Computed values

compound	symmetry	case	experiment	theory	remark	result
CaAu5Al	I-4m2	-	-	DFT (LDA)	-	near-Fermi-level density of states (DOS, window half-width ≈ 0.4 eV) 0.339 states/eV per atom
K<sub>4</sub>H<sub>3</sub>F	I4/mmm, No. 139	-	-	DFT-PBEsol	-	computed max. energy gap near E<sub>F</sub> 3.532 eV; computed E<sub>gap</sub> (HOMO-LUMO) 3.532 eV
MnFeNi<sub>5</sub>Ga	Amm2, No. 38	-	-	DFT (LDA)	-	near-Fermi-level density of states (DOS, window half-width ≈ 0.4 eV) 1.155 states/eV per atom; spin polarisation near the Fermi level -10.65 %; maximum atom-resolved spin moment 2.741 μB
Y<sub>2</sub>ZnAl<sub>3</sub>	Fmmm, No. 69	neutral Y vacancy (VY) (next to 8 Al, 2 Y and 4 Zn), supercell of 36 atoms	-	DFT-PBEsol	-	near-Fermi-level density of states (DOS, window half-width ≈ 0.4 eV) 0.508 states/eV per atom
alpha-AlF3	R-3c	Cl substituting for F, 1 in 24	-	DFT-r2SCAN	-	substitution energy 4.11 eV
Co<sub>2</sub>FeSi	Fm-3m, No. 225	Pb on the Si site (PbSi), substituted fraction x = 1/8	-	optB88-vdW	-	near-Fermi-level density of states (DOS, window half-width ≈ 0.4 eV) 1.127 states/eV per atom; spin polarisation near the Fermi level -64.88 %; cell spin magnetic moment 41.87 μB; maximum atom-resolved spin moment 2.718 μB
BaSrGe<sub>3</sub>	Cmcm, No. 63	-	-	DFT-r2SCAN	-	cell volume per atom 28.6 Å3/atom
HfZrTiNi<sub>4</sub>As<sub>4</sub>	Pm, No. 6	-	-	SevenNet-0 (machine-learned potential)	-	bulk modulus B 125 GPa
Cu<sub>4</sub>Rh<sub>2</sub>TiAl<sub>5</sub>	I4/mmm, No. 139	-	-	MACE-MPA-0 (machine-learned potential)	-	Debye temperature (elastic) 439.0 K
Mo<sub>2</sub>Ir<sub>3</sub>Si<sub>4</sub>	Imm2, No. 44	-	-	DFT-r2SCAN	-	near-Fermi-level density of states (DOS, window half-width ≈ 0.4 eV) 0.478 states/eV per atom
Y<sub>2</sub>CN<sub>2</sub>O<sub>2</sub>	P6<sub>3</sub>/mmc, No. 194	Al on the C site (AlC), substituted fraction x = 1/6	-	DFT-PBEsol	doubtful	cell spin magnetic moment 0.382 μB; maximum atom-resolved spin moment 0.061 μB
SrRh<sub>3</sub>Zn<sub>2</sub>	P6/mmm, No. 191	-	-	PBEsol+DMFT	-	largest paramagnetic-state d-shell local moment at long times 0.147 μB; max. d-shell μ<sub>inst</sub> 1.106 μB; quasiparticle mass renormalisation 1.281
Hf<sub>2</sub>ZrS<sub>3</sub>Se<sub>3</sub>	R3, No. 146	vanadium on the Zr site, substituted fraction x = 1/4	-	HISS	-	computed E<sub>gap</sub> (HOMO-LUMO) 1.329 eV; cell spin magnetic moment 1 μB; maximum atom-resolved spin moment 1.158 μB
Ag<sub>5</sub>SF<sub>4</sub>	I4/m, No. 87	(1 1 0) slab, 11.0 Å slab	-	vdW-DF-cx	-	near-Fermi-level density of states (DOS, window half-width ≈ 0.2 eV) 0.458 states/eV per atom
HfZrN	P3m1, No. 156	(11-20) slab, 11.3 Å slab	-	DFT-r2SCAN	-	average nearest-neighbor distance ⟨d<sub>NN</sub>⟩ 2.180 Å; film thickness t from the outermost nuclear positions 9.752 Å; minimum nearest-neighbour distance 2.065 Å
CuBS<sub>2</sub>	I-42d, No. 122	Sb on the Cu site (SbCu), substituted fraction x = 1/8	-	DFT-r2SCAN	-	a 5.116 Å; lattice parameter c 8.980 Å; volume change per atom 4.409 %
PtAu	Pmmn, No. 59	-	-	DFT (LDA)	-	cell volume per atom 15.7 Å3/atom
Os2B3	P63/mmc	(10-10) surface, 10.1 Å film	-	r2SCAN+SOC	-	work function 5.18 eV
Y<sub>6</sub>CSe<sub>3</sub>S<sub>2</sub>	C2/m, No. 12	(0 1 0) slab, 17.4 Å slab	-	DFT (LDA)	-	work function 3.19 eV
V<sub>5</sub>S<sub>8</sub> (pentavanadium octasulfide)	C2/m, No. 12	Lu on the vanadium site (Lu<sub>V</sub>) (site 3 of 3), substituted fraction x = 1/10	-	DFT-HSE06	-	near-Fermi-level density of states (DOS, window half-width ≈ 0.4 eV) 0.022 states/eV per atom; spin polarisation near the Fermi level 96.88 %; cell spin magnetic moment 16 μB; maximum atom-resolved spin moment 1.951 μB
Cu<sub>2</sub>MoSe<sub>4</sub>	-	W on the Mo site (WMo) in a sheet, substituted fraction x = 1/4	-	rSCAN	-	ionization energy 5.49 eV
Cs<sub>2</sub>Ba<sub>3</sub>Cu<sub>2</sub>Sb<sub>2</sub>S<sub>10</sub>	P-1, No. 2	Sn on the Sb site (SnSb), substituted fraction x = 1/4	-	DFT (LDA)	doubtful: it includes the strain energy of another functional's geometry	substitution energy 0.30 eV
Ca3PdZn8	C2/m	(100) surface, 13.1 Å film	-	DFT-HSE06	-	near-Fermi-level density of states (DOS, window half-width ≈ 0.2 eV) 0.341 states/eV per atom
LaAlO<sub>3</sub> (LAO)	P2<sub>1</sub>/m, No. 11	-	LaAlO3 (R-3c): band gap 5.6 eV (single crystal, optical measurement)	DFT-HSE06	-	computed bandgap energy 5.91 eV
Mo3B4	Immm	-	-	DFT (LDA)	doubtful: it includes the strain energy of another functional's geometry	E<sub>form</sub> -0.48 eV/atom
NaBa<sub>3</sub>RuO<sub>6</sub>	R-3c, No. 167	-	-	DFT-r2SCAN	not the ground state	maximum atom-resolved spin moment 1.774 μB
BeZn<sub>2</sub>Te<sub>3</sub>	P3m1, No. 156	-	-	PET-OMAD-S+D3(BJ) (machine-learned potential)	-	Voigt–Reuss–Hill shear modulus 27.28 GPa; isotropic Young's modulus in the Voigt–Reuss–Hill (VRH) scheme 70.60 GPa; Poisson's ratio (Hill) 0.294; longitudinal sound velocity v<sub>l</sub> (polycrystalline) 4.028 km s⁻¹; S-wave velocity of the polycrystalline material 2.176 km s⁻¹; Debye temperature (elastic) 246.9 K
Sr<sub>2</sub>MgPt<sub>4</sub>Ga<sub>3</sub>	P-4m2, No. 115	neutral Ga vacancy (VGa) (8-fold site), supercell of 40 atoms	-	DFT-PBEsol	-	near-Fermi-level density of states (DOS, window half-width ≈ 0.4 eV) 0.409 states/eV per atom
Ga3TeSeS	Cm	two-dimensional structure, 2 ML	-	HISS+SOC	doubtful	CBM effective mass 0.39 m_e
MgPd<sub>2</sub>	Pnma, No. 62	(0 0 1) slab, 12.2 Å slab	-	DFT-HSE06	doubtful: it includes the strain energy of another functional's geometry	surface energy σ 1.44 J m-2
ordered AlP<sub>0.25</sub>As<sub>0.25</sub>Sb<sub>0.5</sub>	Amm2, No. 38	-	-	r2SCAN+rVV10	-	CBM effective mass 0.21 m_e
Ba2AuN	R3m	-	-	DFT-HSE06	-	computed minimum direct band gap 1.471 eV